Calculated properties

formula & space group & case & theory & remark & result & experimental value \\
\hline
In1 Ti1 Zr4 & P4/mmm, tetragonal & - & r²SCAN+SOC & - & density of electronic states g(E) within roughly 0.2 eV on either side of the Fermi level 1.149 states/eV per atom & - \\
N2 S1 Sb1 Ti4 & P-6m2, hexagonal & lattice parameters set to Ti₄AsN₂S values & LDA & - & density of electronic states g(E) within roughly 0.2 eV on either side of the Fermi level 0.409 states/eV per atom & - \\
Au2 In1 Y2 & Cmmm, orthorhombic & - & rev-vdW-DF2 & - & density of electronic states g(E) within roughly 0.2 eV on either side of the Fermi level 0.655 states/eV per atom & - \\
Pt1 Rh2 Ru1 & I-4m2, tetragonal & - & HSE06 & - & density of electronic states g(E) within roughly 0.2 eV on either side of the Fermi level 0.906 states/eV per atom; Fermi-surface average of vF 5.713 10⁵ m/s & - \\
Al1 As1 Ga1 N1 & P222₁, orthorhombic & -2% equibiaxial strain in (010) & AM05 & doubtful: the average over energy may be far from the value at the Fermi level itself, and can even change the other way & density of electronic states g(E) within roughly 0.2 eV on either side of the Fermi level 0.177 states/eV per atom & - \\
Au1 Cu2 Sn1 & Amm2, orthorhombic & - & HSE06 & - & density of electronic states g(E) within roughly 0.2 eV on either side of the Fermi level 0.220 states/eV per atom & - \\
C54 TiGe₂ & - & ε = -1.5% along [001], all other strain components zero & SCAN & - & density of electronic states g(E) within roughly 0.2 eV on either side of the Fermi level 0.323 states/eV per atom; strain energy Es 4.115 meV per atom; axial stress under uniaxial loading (tensile positive) -5.119 GPa & - \\
C1 Ge1 Si2 & Pmm2, orthorhombic & ε_[010] = -2.25%, uniaxial & r²SCAN & - & density of electronic states g(E) within roughly 0.2 eV on either side of the Fermi level 0.053 states/eV per atom; axial stress under uniaxial loading (tensile positive) -4.835 GPa & - \\
Ge1 Mo1 Si5 Ti2 & C2, monoclinic & - & PBEsol & - & density of electronic states g(E) within roughly 0.2 eV on either side of the Fermi level 0.296 states/eV per atom; arithmetic mean of the Voigt and Reuss shear moduli 138.4 GPa; VRH-averaged elastic modulus E 326.5 GPa; Poisson's ratio from the Hill-averaged bulk and shear moduli 0.179; vL (polycrystal) 8.103 km s⁻¹; shear sound speed (polycrystalline) 5.064 km s⁻¹ & - \\
Cu4 Pt5 & I4/mmm, tetragonal & - & SG4 & - & density of electronic states g(E) within roughly 0.2 eV on either side of the Fermi level 0.948 states/eV per atom & - \\
Ag1 Ni3 & Pm-3m, cubic & lattice parameters set to Ni₃In values & r²SCAN & - & density of electronic states g(E) within roughly 0.2 eV on either side of the Fermi level 1.042 states/eV per atom; Fermi-surface average of vF 3.157 10⁵ m/s; spin polarization around the Fermi energy -71.66 %; largest local spin magnetic moment μ_spin 0.655 μB & - \\
C38-type MnAlGe & - & - & LDA & - & density of electronic states g(E) within roughly 0.2 eV on either side of the Fermi level 0.560 states/eV per atom; spin polarization around the Fermi energy -16.44 %; largest local spin magnetic moment μ_spin 2.029 μB & ordered moment 1.4 μB (powder, for Mn, neutron diffraction) \\
W4Ru & I4/m & - & r²SCAN & - & density of electronic states g(E) within roughly 0.2 eV on either side of the Fermi level 0.793 states/eV per atom; ħω_p (directional average) 5.836 eV; basal-plane Drude plasma energy ħω_p 5.455 eV; intraband plasma energy for polarisation parallel to the c axis 6.530 eV; (ρλ)_avg over directions 7.667 10⁻¹⁶ Ω m²; ρλ perpendicular to the c-axis 8.838 10⁻¹⁶ Ω m² & - \\
Mg1 Pd2 Pt2 & Immm, orthorhombic & - & r²SCAN & - & density of electronic states g(E) within roughly 0.2 eV on either side of the Fermi level 0.889 states/eV per atom & - \\
LiRhTe2 & P-3m1 & - & PBEsol & - & density of electronic states g(E) within roughly 0.2 eV on either side of the Fermi level 0.313 states/eV per atom; Fermi-surface average of vF 3.892 10⁵ m/s; arithmetic mean of the Voigt and Reuss shear moduli 33.46 GPa; VRH-averaged elastic modulus E 83.58 GPa; elastic stiffness coefficient c11 137.1 GPa; elastic stiffness coefficient c12 55.50 GPa & - \\
Ag1 Au3 & Pmm2, orthorhombic & at 1.5 gigapascals & PBEsol & - & density of electronic states g(E) within roughly 0.2 eV on either side of the Fermi level 0.334 states/eV per atom; Fermi-surface average of vF 9.982 10⁵ m/s & - \\